Calculated properties

[r2SCAN meta-GGA] 27R-SiC, +1% uniaxial strain along [0001] (remark: without LO-TO splitting): top optical phonon = 946 cm-1; vs experiment: unstrained SiC (3-layer polytype, F-43m): highest zone-centre phonon = 795 cm⁻¹ (Raman)
[DFT (PBEsol)] orthorhombic Mo₂RhCo [#47], +3.6% uniaxial strain along [001] (remark: without LO-TO splitting): top optical phonon = 206 cm-1
[DFT (PBEsol)] AuCu [Pm-3m] (remark: without LO-TO splitting): top optical phonon = 188 cm-1
[DFT-LDA] BiSbTe5 [Cm] (remark: without LO-TO splitting): top optical phonon = 163 cm-1